Calculated properties

According to SCAN, Cu2InGaTe4 (I-42m, tetragonal) has a ΔEf of -0.3 eV atom⁻¹.
According to PET-OMAD-S (machine-learned potential), Sr2Li2HfSe5 (C2/m, monoclinic) (-1.5% biaxial strain in the (001) plane, other dimensions held) has a strain energy Es of 3.870 meV atom⁻¹ and a mean in-plane normal stress in the tension-positive convention of -1.822 GPa.
At the PBEsol+DMFT level, ZrV3P2 (I4mm, tetragonal) shows a largest screened d-shell local moment in the paramagnetic phase of 0.620 μB, a largest unscreened (instantaneous) d-shell local moment of 1.991 μB and a quasiparticle mass renormalisation of 1.339.
According to DFT-r2SCAN, BaS2 (Immm, orthorhombic) has an average volume per atom of 31 Å3/atom. In the lab, BaS2 (C2/c) shows a volume of 29.04 Å³/atom (diffraction).
At the DFT-r2SCAN level, SrAl2O4 (C2, monoclinic) (+1.5% biaxial strain in the (010) plane) shows a wavenumber of the lowest-lying optical phonon at the Brillouin zone centre (negative if imaginary) of 77.63 cm-1, an orientationally averaged electronic relative permittivity εr,∞ of 2.742 and a polarization-averaged long-wavelength refractive index of 1.656. Experiment gives unstrained SrAl2O4 (P21) a refractive index of 1.649 (at 589 nm, least principal value).
At the DFT-r2SCAN level, Pb2AlTaO6 (Fm-3m, cubic) (at 1.5 GPa) shows a calculated energy band gap of 3.2 eV.
At the DFT-HSE06 level, Lu3CuO6 (P-1, triclinic) (+3% uniaxial strain along [100]) (remark: without LO-TO splitting) shows an ω_max(Γ) of 652 cm-1.
At the DFT-HSE06 level, PdAlTe4 (C2/m) shows a calculated energy band gap of 0.0 eV.
At the rev-vdW-DF2+SOC level, TaNbMn (Imma) shows a total magnetic moment per atom of 0.3 μ_B/atom.
At the DFT-HSE06 level, BaSrBiI (R3m) shows a ΔEf of -1.5 eV atom⁻¹.
At the BEEF-vdW level, PdAgO2 (Pmmm, orthorhombic) (+2% biaxial strain in the (001) plane) shows an average volume per atom of 15 Å3/atom.
At the DFT (LDA) level, Al2InGaTe2SeS (Cm, monoclinic) shows an average volume per atom of 28 Å3/atom.